Computed values

K2Mn(SO4)2·2H2O in P-1 by vdW-DF3-opt2 (remark: in its own antiferromagnetic order) -> magnetization M 0.00 μ_B/atom
rock-salt SrTe by rVV10 -> atomic volume 38.0 Å³/atom
Bi3O4Cl in C2/c by r²SCAN+rVV10 -> atomic volume 18.5 Å³/atom; vs measured: volume 18.66 Å³/atom (293 K, diffraction)
calomel (HgCl) by r²SCAN0 -> theoretical E_g^dir 5.09 eV
Fe2(SeO3)3 in P63/m by r2SCAN -> cell parameter a 7.930 Å, length of lattice vector c 7.361 Å; vs measured: a = 7.872, c = 7.326 Å (single crystal, single-crystal X-ray diffraction)
Fe3P in I-4 by PBEsol -> magnetization M 1.30 μ_B/atom; vs measured: saturation moment per atom 1.35 μB
KSb5S8 in Pc by r²SCAN-L -> heat of formation -0.48 eV per atom
C15 LuRh2 by PBE0 -> heat of formation -0.87 eV per atom
Be3Al2Si6O18 in P6/mcc by B3LYP -> heat of formation -3.12 eV per atom; vs measured: formation enthalpy -9007 kJ/mol, or -3.2188 eV/atom (beryl, 298 K)
Mg3Sb2 in P-3m1 by PBEsol -> cell parameter a 4.552 Å, length of lattice vector c 7.177 Å; vs measured: a = 4.562, c = 7.229 Å (trigonal, CaAl2Si2-type, 299.45 K, synchrotron powder XRD)
sinoite (Si2ON2) by r²SCANh -> effective isotropic shear modulus μ 104 GPa, polycrystalline Young's modulus E 250 GPa, isotropic Poisson's ratio 0.202, c11 333 GPa, c12 82.7 GPa, c13 54.2 GPa; vs measured: shear modulus 100 GPa (ceramic, 99.6% dense), Young's modulus 222 GPa (ceramic, hot pressed with 5 wt% MgO, 99% dense), Poisson's ratio 0.2 (ceramic, extrapolated to zero porosity, MgO additive, ultrasonic phase comparison)
ceria (CeO2) in Fm-3m by PBE+D3 (remark: without LO-TO splitting) -> ω_max(Γ) 429 1/cm; vs measured: highest zone-centre phonon 462 cm⁻¹ (cubic fluorite, powder, Raman spectroscopy)